[DFT (r2SCAN)] Mn2Rh3Bi (P-3m1), (10-13) surface: surface energy = 1.34 J/m²
[DFT (r2SCAN)] CuScTi2N4 (P-3m1): computed band gap = 1.06 eV
[G0W0 with the Bethe-Salpeter equation (from r²SCAN)] KTmZrSe4 (P-1) (remark: 4f levels left out): computed optical gap by G0W0 and the Bethe-Salpeter equation = 2.28 eV, energy of the lowest direct exciton by G0W0 and the Bethe-Salpeter equation = 2.28 eV, computed binding energy of the exciton that the optical gap counts = 0.27 eV
[hybrid DFT (HSE06)] LiCaCuZrF8 (I-4): volume = 12.3 Å³ per atom
[DFT (r2SCAN)] Zr3In (I4/mmm), O at an interstitial site (O_{i}): binding energy of one added O atom = 5.29 eV, volume that one added O atom takes up = 5.7 Å³, change of the cell's net moment with one O atom added = 0.00 μB
[DFT (r2SCAN)] YRh3O6 (C2/m), (11-2) surface: surface energy = 1.67 J/m²
[DFT (r2SCAN)] TaVAuC (P-3m1): volume = 13.7 Å³ per atom
[DFT (r2SCAN)] FeW7Se16 (P-6m2) (remark: the magnetic order is undecided): net magnetic moment = 0.08 μB per atom
[r²SCAN+rVV10] ordered In0.5Ga0.5Te (Pnma): density = 5.54 g/cm³, cohesive energy = 3.09 eV/atom
[DFT (r2SCAN)] NbVC (P3m1): formation energy = -0.51 eV per atom
[DFT (r2SCAN)] KTl3MnV2TeO12 (P1): computed least direct gap = 1.96 eV
[r²SCAN+rVV10] ordered AlAs0.25P0.75 (P6_3mc): volume = 21.0 Å³ per atom
[r²SCAN+rVV10] NaSnP (R3m): volume = 25.5 Å³ per atom
[r²SCAN+U] Ni2TiO4 (Fd-3m): density = 5.23 g/cm³
[DFT-PBEsol] ThRu3 (Cmcm): computed band gap = 0.00 eV
[hybrid DFT (HSE06)] V3Te3I (P3m1): computed least direct gap = 1.21 eV
[the study of a defect (r²SCAN+rVV10, along one configuration coordinate)] Ag2CdGeTeSe3 (Cm), Pd-on-Ag substitution (Pd_{Ag}): room-temperature width of the acceptor's emission band = 0.18 eV
[DFT (r2SCAN)] K4Bi3SbO12(02-21) surface (R3) (remark: perhaps lowered by a distortion): surface energy = 0.84 J/m²
[DFT (r2SCAN)] CaFe4P2 (P4_2/mnm): computed band gap = 0.00 eV
[DFT (r2SCAN)] LiMgSn2Ta3WO16 (P-42_1m): formation energy = -2.63 eV per atom
[DFT (r2SCAN)] LaWN2 (Pnma): bulk modulus = 113 GPa
[DFT (r2SCAN)] CaNi48Rh15 (P-6m2): shear modulus = 64 GPa, Young's modulus = 175 GPa
[DFT (r2SCAN)] RbKAgSeCl (P6_3mc): electronic permittivity by r2SCAN = 4.46
[DFT (r2SCAN)] anti-K2NiF4-type Ca4Bi2O: shear modulus = 34 GPa, Young's modulus = 83 GPa
[r²SCAN+rVV10] ordered Ge0.25Si0.75C (P3m1): density = 3.98 g/cm³, cohesive energy = 6.32 eV/atom
[DFT (r2SCAN)] SrLaNiSn (Pnma): formation energy = -0.46 eV per atom
[DFT (r2SCAN)] ScTiRu4AlSi(113) surface (P4/mmm): surface energy = 2.26 J/m²
[DD-RSH-CAM with spin-orbit coupling] LaBiAl2O6 (Cmc2_1): computed excess of the least direct gap over the band gap by DD-RSH-CAM = 0.11 eV
[optB86b-vdW] SrSnSe2 (P4/nmm): net magnetic moment = 0.00 μB per atom
[an estimate of Ce³⁺'s light (r²SCAN+U ΔSCF and a learned potential's force constants)] Y2Be2SiO7 (C2/c) (remark: in a strongly distorted host): estimated Stokes shift of Ce³⁺ = 0.53 eV, estimated width of each of Ce³⁺'s two emission bands at 300 K = 305 meV
[r²SCANh] ZnPa2O6 (P-31m): computed band gap = 4.17 eV
[DFT (r2SCAN)] Au2As3 (C2/m): volume = 22.5 Å³ per atom